formula  symmetry  system  functional  remark  result  experiment
Cu2TiTe3  C2/m, #12  (20-1) facet  DFT (r2SCAN)  -  E_ads of NH2 (r2SCAN) 0.31 eV  -
SrZr2O5  Pnma, #62  (201) facet  DFT (r2SCAN)  -  surface energy per unit area 0.91 J/m^2  -
Th4Ge3N2  C2/m, #12  -  hybrid DFT (HSE06)  -  calculated band gap 0.00 eV  -
MoRu7  P-6m2, #187  -  MS2  -  mean atomic volume 13.6 Å3/atom  -
Pr3ScCo8As8  P4/mmm, #123  -  DFT (r2SCAN)  4f moments left out; the magnetic order is undecided  max. atomic moment 0.98 Bohr magnetons; μ0M 0.00 T; Fermi-level spin polarization magnitude 0.00 %; magnetic energy difference ΔE = E_other − EFM (lowest-energy other order) -1 meV per magnetic atom  -
LaIn2Bi  P4/mmm  -  r²SCAN+rVV10  -  calculated band gap 0.00 eV  -
Hf4NbN5  I4/m  -  DFT (PBEsol)  -  mass per unit volume 12.95 g/cm³; energy relative to the most stable decomposition products 31 meV atom⁻¹; density of states at the Fermi energy 0.23 per eV per atom  -
Be2PH  R-3m, #166  -  hybrid DFT (HSE06)  -  calculated direct gap Eg^dir 3.32 eV; mass per unit volume 1.73 g/cm³; energy relative to the most stable decomposition products 119 meV atom⁻¹  -
Pr2Mn4Co13  R3m, #160  -  DFT (r2SCAN)  -  mass per unit volume 8.06 g/cm³; energy relative to the most stable decomposition products 107 meV atom⁻¹; density of states at the Fermi energy 0.63 per eV per atom  -
TaBeGa  Imma, #74  -  DFT (r2SCAN)  -  bulk modulus K 182 GPa  -
zinc-blende beryllium polonide  -  -  r²SCAN+rVV10, averaged at 300 K  -  direction-averaged hole mass 0.36 mₑ  -
NbF4  I4/mmm  -  r²SCAN+rVV10  -  max. atomic moment 0.41 Bohr magnetons; μ0M 0.00 T; magnetic energy difference ΔE = E_other − EFM (lowest-energy other order) -96 meV per magnetic atom  -
KMoO(PO4)Cl  P4/nmm  -  r²SCAN+U  -  mass per unit volume 3.05 g/cm³; energy relative to the most stable decomposition products -5 meV atom⁻¹  -
Mg2AuAlS4  I-42m, #121  -  hybrid DFT (HSE06)  -  calculated direct gap Eg^dir 2.98 eV; calculated band gap with SOC 2.65 eV; mass per unit volume 3.83 g/cm³; energy relative to the most stable decomposition products 61 meV atom⁻¹  -
CaCu2O2  I4_1/amd, #141  -  r²SCAN+U+rVV10  -  calculated band gap 2.18 eV  -
YCoNi  Imma, #74  (011) facet  DFT (r2SCAN)  -  surface energy per unit area 1.47 J/m^2  -
brookite TiO2  Pbca  Cr on Ti's site  the study of a defect (r²SCAN, against HSE06's band edges)  -  mid-gap defect formation energy in the most favourable chemical-potential limit 0.47 eV; formation energy of the defect on its preferred site (Fermi level at midgap, most favourable chemical potentials) 0.47 eV  -
UB12 (uranium dodecaboride)  Fm-3m, #225  (100) facet  DFT (r2SCAN)  -  surface energy per unit area 3.06 J/m^2  -
Sc3Hf3N5  Cm, #8  (131) facet  the study of adsorption in HSE06+D4 (starting from r²SCAN's structures)  on one of two sides that nearly tie  hydrogen adsorption energy E_ads at the HSE06-D4 level -0.83 eV  -
M-yttrium tantalate  C2/c, #15  -  DFT (r2SCAN)  without LO-TO splitting  highest phonon wavenumber at q = 0 (without LO–TO splitting) 815 cm⁻¹  highest zone-centre phonon 825 cm⁻¹ (powder, Raman at room temperature)
Ti2AlO  P6_3/mmc, #194  -  DFT (r2SCAN)  -  shear modulus of elasticity 109 GPa; Young's modulus of elasticity 268 GPa  -
Ag16Cd7Ge8IrTe8Se24  P1  -  r²SCAN+rVV10  -  mass per unit volume 6.00 g/cm³; energy relative to the most stable decomposition products 80 meV atom⁻¹; atomization energy per atom 3.14 eV/atom; density of states at the Fermi energy 0.00 per eV per atom  -
TmPd6Bi  Fm-3m  -  DFT (r2SCAN)  with spin-orbit coupling  energy relative to the most stable decomposition products 32 meV atom⁻¹  -
Y2FeAl8  P4/mmm  -  DFT (r2SCAN)  -  magnetization M 0.00 μB/atom  -